NaCl-type SnSb, (110) face, 17.2 Å thick film / PBEsol / mean nearest-neighbour distance: 2.954 Å / extent of the slab's atomic coordinates along the surface normal: 15.26 Å / shortest interatomic contact: 2.925 Å
cubic Mn in Fm-3m, no. 225 / LDA / computed energy band gap: 0.00 eV [experiment: Mn (phase not stated): band gap = 0 eV (a metal, no gap)]
4H-Ge in P63/mmc, (0001) surface, 6.7 Å film, hydrogen-capped / HSEsol / computed energy band gap: 1.44 eV
hexagonal BiTeCl in P63mc, no. 186, sheet, 3-layer / PBE+D3(BJ) / mean nearest-neighbour distance: 2.967 Å / out-of-plane distance between the outermost atoms: 15.91 Å / average spacing between neighboring layers: 6.258 Å
tetragonal Co2CaP2 in I4/mmm, no. 139, (100) face, 7.7 Å thick film / revPBE / WF: 3.69 eV
tetragonal Ta3B2 in P4/mbm, no. 127 / LDA (remark: doubtful: it includes the strain energy of another functional's geometry) / E_form: -0.68 eV per atom
α-WC, N-on-C substitution, 1 out of 18 / PBEsol / cell parameter a: 2.900 Å / c lattice constant: 2.829 Å / ⟨d⟩ from the doped site to its 6 NNs: 2.195 Å / atomic volume change ΔΩ/Ω0: -0.191 %
rhombohedral PdFe in R-3m, no. 166, (11-20) face, 6.7 Å thick film / PBEsol / surface energy γ: 2.06 J/m²
monoclinic Ge2SnN4 in Pm, no. 6 / PBE / E_form: 0.21 eV per atom
AlInSc3N5 in Imm2 / optB88-vdW (remark: doubtful: it includes the strain energy of another functional's geometry) / E_form: -1.54 eV per atom
monoclinic Sc5Cl8 in C2/m, no. 12, sheet, 1L nanosheet / LDA (remark: doubtful) / DOS within ~0.2 eV of EF: 0.429 states/eV per atom
tetragonal FeLiAs in P4/nmm, no. 129, (100) face, 7.6 Å thick film / MACE-MPA-0 (machine-learned potential) / surface energy γ: 1.03 J/m²
trigonal AlGaInAs3 in P3m1, no. 156, (11-20) face, 4.1 Å thick film / HSEsol / E_vac − E_VBM: 5.79 eV
cubic perovskite TiSrO3 / RPBE / volume per atom: 12.5 Å3/atom [experiment: volume = 11.91 Å³/atom (diffraction)]
rhombohedral Ga2AlTiO6 in R3, no. 146 / SevenNet-l3i5 (machine-learned potential) / elastic stiffness c44: 70.92 GPa / Γ-point frequency of the computational cell's topmost phonon branch: 649.9 cm-1 / ΔH_mix relative to TiAl3O6 (R3) and TiGa3O6 (R3): 2.156 meV/atom
TiNi3-type Pd3Th in P63/mmc, no. 194, neutral interstitial H atom, Pd-rich limit, 32-atom supercell / MACE-MPA-0 (machine-learned potential) / defect formation energy: 0.26 eV
PtCo, (001) film, ~9 Å thick ({311} of the parent cubic lattice), outermost Pt replaced by Ni / PBEsol / mean nearest-neighbour distance: 2.405 Å / out-of-plane distance between the outermost atoms: 6.557 Å / separation between a replacement atom and the closest atom in the rest of the thin film: 2.348 Å
Zr3Sn in Fm-3m, neutral Zr-on-Sn antisite, 32-atom cell / LDA / DOS within ~0.4 eV of EF: 1.278 states/eV per atom
cubic Ga3InSb4 in P-43m, no. 215, neutral interstitial Li atom, 32-atom supercell, referenced to the pure elements / PBE+D3(BJ) (remark: doubtful: it includes the strain energy of another functional's geometry) / defect formation energy: -0.70 eV
zinc-blende SnC in F-43m / PBEsol / cell parameter a: 5.027 Å / density ρ: 6.834 g cm⁻³ / mean nearest-neighbour distance: 2.177 Å / closest contact distance among atoms other than hydrogen: 2.177 Å
orthorhombic CdMgF4 in Cmmm, no. 65, O-on-F substitution (4-fold site), biaxial ε∥ = +1.5% on (010) ≡ {110}_tet, 6.25% O / PBEsol / cell parameter a: 6.948 Å / lattice parameter b: 7.060 Å / c lattice constant: 3.290 Å / ⟨d⟩ from the doped site to its 4 NNs: 2.247 Å / atomic volume change ΔΩ/Ω0: 0.171 %
Rh, (11-20) film, about 8 Å thick, with cobalt in place of the outermost rhodium / PBE / spin polarisation in the vicinity of the Fermi level: -24.97 % / maximum spin magnetic moment on a single atom: 2.184 μB
ZrTiSi2 in Pmn21, (100) surface, 5.6 Å film / PBE / surface energy γ: 1.82 J/m²
monoclinic Al4PSbAs2 in Cm, no. 8 / PBE / hole effective mass (harmonic mean over directions): 0.238 m_0 / isotropic shear modulus μ (Hill approximation): 37.81 GPa / E_VRH: 94.91 GPa / Γ-point frequency of the computational cell's topmost phonon branch: 399.9 cm-1 / ΔH_mix relative to Al4PAs3 (Cm) and Al4PSb3 (Cm): 20.80 meV/atom / Voigt-Reuss-Hill Poisson ratio ν_VRH: 0.255
In in I4/mmm, (001) surface, 11.4 Å film / PBE / mean nearest-neighbour distance: 3.403 Å / extent of the slab's atomic coordinates along the surface normal: 9.467 Å
trigonal Ga19In4GeAs24 in P3m1, no. 156 / revPBE+D3(BJ) (remark: doubtful) / maximum spin magnetic moment on a single atom: 0.066 μB
hexagonal VSeTe in P-6m2, no. 187, neutral interstitial H atom, 24-atom supercell, referenced to the pure elements / PBE+D3(BJ) / defect formation energy: -0.61 eV
tetragonal Zr2Si in I4/mcm, no. 140, (101) face, 4.1 Å thick film / PBEsol / DOS within ~0.2 eV of EF: 1.060 states/eV per atom
hexagonal NbKS2 in P63/mmc, no. 194, (11-20) face, 6.8 Å thick film / PBEsol (remark: doubtful: the gap is so narrow that the bands may be crossed or inverted) / computed energy band gap: 0.14 eV
triclinic Si3GeC2O2S2 in P1, no. 1 / LAK (remark: doubtful: it includes the strain energy of another functional's geometry) / E_form: -0.78 eV per atom
rhombohedral AsSbSe2Te in R3m, no. 160 / PBE+D3(BJ) / volume per atom: 25.7 Å3/atom
Bi2ScAlO6 in R3 / HSE06 / computed energy band gap: 4.11 eV